Computed values

We ran DFT (LDA) on hexagonal ordered W0.5Mo0.5Te2 (P-6m2, No. 187) and found that its formation energy is -0.22 eV/atom.
We ran PBEsol0 on tetragonal cobalt(II) tantalate (P42/mnm, No. 136) (antiferromagnetic order between adjacent (001) planes) (remark: doubtful: it includes the strain energy of another functional's geometry) and found that its energy relative to the ferromagnetic start is 0.60 meV per Co atom.
When cubic Ca3PCl3 is calculated with DFT-PBEsol, the volume is 25.3 Å³/atom. When it is measured, the volume is 26.22 Å³/atom (diffraction).
We ran MACE-MPA-0+D3(BJ) (machine-learned potential) on cubic anhydrous calcium sulfate (F-43m, No. 216) (+1% strain applied along the [001] axis) and found that its volume is 25.4 Å³/atom. When unstrained CaSO4 (Cmcm) is measured, the volume is 12.73 Å³/atom (diffraction).